Simulation summary

crystal  symmetry  system  expt.  theory  remark  result
Ni2ZrSn  Fm-3m  compare: mixture  volume = 15.38 Å³/atom (diffraction)  RPBE  -  V0 (RPBE) 16.12 Å3/atom; E_form (GGA-RPBE) -0.474 eV per atom
Li6WN4  No. 137  -  -  r2SCAN+rVV10  -  enthalpy of formation -0.93 eV per atom
RbGeI3  P212121  -  -  r2SCAN+rVV10  -  magnetic moment 0.00 μB per atom
Y4MgNi4H  Imm2  no spin  -  r²SCAN  -  theoretical density 5.46 g cm⁻³; cohesive energy Ec 4.28 eV per atom; DOS at EF 0.637 per eV per atom
Pb2TeSe  No. 166  -  -  r2SCAN+rVV10  -  theoretical density 8.20 g cm⁻³; energy relative to competing phases 8 meV atom⁻¹; cohesive energy Ec 3.42 eV per atom
Zn2GeO4  No. 122  -  Zn2GeO4 (hexagonal, R-3): density = 4.82 g/cm³  PBEsol  -  theoretical density 5.28 g cm⁻³
Y3Si5/Si interface at a doping concentration of 3 × 10²⁰ cm⁻³  -  -  -  PBEsol interface lineup with HSE06 bulk band edges including spin-orbit coupling  -  ΦBn 0.363 eV
Li3LaI6  C2/m  Te on I's site  -  r2SCAN+rVV10, against HSE06's band edges  -  donor transition level below the conduction band minimum 3.08 eV; acceptor ionization energy ΔEA from the valence band edge 1.57 eV; min(ET − EV, EC − ET) for the deepest defect level 1.57 eV
Cs4LiSiO4(210) surface  No. 81  -  -  PBE  -  E_vac − EF 1.49 eV
Lu2YPt  No. 62  -  -  r²SCAN  -  calculated bandgap 0.00 eV
Be-doped BAs (10^18.78 cm⁻³) grown at 900 °C with an anion share of 0.4  -  -  -  Ours   (r2SCAN)  an upper limit  decimal logarithm of the compensation charge density in cm⁻³ 12
BaPd2As2  P4/mmm  (001) surface, another cut  -  r²SCAN  -  surface energy γ 0.83 J/m²
BaSrAuSn  No. 216  -  -  r²SCAN  -  magnetic moment 0.00 μB per atom
H/Ge4/H at a sheet electron density of 5×10¹² cm⁻²  -  -  -  Ours   (LDA, rigid bands)  -  energy-gap Stark shift -25 meV; gate bias (VG) 0.778 V; capacitance equivalent thickness 2.27 nm
ZnTe with 5% CdTe, doped with 10^19.35 cm⁻³ P, grown at 1000 °C with anion share 0.2  -  -  -  VASP (PBEsol with hybrid band edges)  -  decimal logarithm of the hole number density per cubic centimetre 19.31; log10 concentration at the solubility limit (at./cm³) 19.38; chemical potential excess over saturation -0.0139 eV
Li2SrO2  No. 62  -  -  r²SCAN  -  magnetic moment 0.00 μB per atom
Al2O3: α-Al2O3 with 1 Mg and 2 H added, and 1 Al removed, in charge state +1, structure 8d55ca  -  -  -  r²SCAN  -  total energy change from the initial state -1.01 eV
K2SiCl6  No. 225  -  -  r2SCAN+rVV10  -  magnetic moment 0.00 μB per atom
PdAuSn2  No. 51  -  -  r²SCAN  -  enthalpy of formation -0.31 eV per atom
Sr3Zn2O4Cl2  No. 139  -  -  r²SCAN  -  enthalpy of formation -2.42 eV per atom
In2ThI6  P21/c  -  -  r2SCAN+rVV10  -  magnetic moment 0.00 μB per atom
YPdSi3  I4mm  -  -  r²SCAN  -  enthalpy of formation -0.61 eV per atom
Rb2PtH6  No. 225  -  -  r²SCAN  -  theoretical density 4.02 g cm⁻³; energy relative to competing phases -101 meV atom⁻¹; cohesive energy Ec 2.83 eV per atom
CsTl2F3  No. 11  -  -  r2SCAN+rVV10  -  volume per atom 23.6 Å3/atom
ZrAsS  P4/nmm  (101) surface  -  r2SCAN+rVV10  -  E_vac − EF 4.70 eV
NaY2Ru(111) surface  No. 225  -  -  r2SCAN+rVV10  -  E_vac − EF 2.54 eV
SrAl2S4  No. 122  -  -  an estimate of Eu²⁺'s light (r2SCAN+U ΔSCF and a learned potential's force constants)  -  estimated ΔE_Stokes(Eu²⁺) 0.17 eV; estimated Eu(II) PL linewidth at room temperature 163 meV
2H-CdI2  P-3m1  -  CdI2 (P63mc): smallest direct gap = 3.8 eV (at an unstated temperature, by optical reflectivity, on a single crystal)  HSE06  -  calculated lowest direct bandgap 3.65 eV
gallium-doped germanium with a dopant concentration of 10^20.62 cm⁻³, grown at 900 °C under a hydrogen partial pressure of 10^−2.5 bar and subsequently annealed at 400 °C  -  -  -  VASP (PBEsol)  -  decimal logarithm of the hole number density per cubic centimetre 20.62; acceptor energy level 0.00790 eV; log10 concentration at the solubility limit (at./cm³) 20.96
C15 SrIr2  -  -  -  r²SCAN  -  magnetic moment 0.16 μB per atom
Pt on BO2-terminated BaZrO3 under −0.5% strain with Ca and Ti in the oxide surface region and Ru as the first metal layer  -  -  -  PBEsol slabs in finite fields  -  capacitor equivalent oxide thickness teq 1.08 Å
VOF3  Cc  (010) surface  -  r2SCAN+rVV10  -  surface energy γ 0.09 J/m²